DFT results

Lu₂MgTaO₅N in P2₁ | r2SCANh | V/N 11 Å³ per atom
WAs₂ in Cmc2₁, spin polarization neglected | r2SCAN+rVV10 | V/N 17 Å³ per atom
MgB₁₂H₉ in P-3m1 | r²SCAN | V/N 11 Å³ per atom
MoN in Pnma, no spin | r²SCAN | V/N 10 Å³ per atom; vs lab value: MoN (P63mc): volume = 10.01 Å³/atom (diffraction)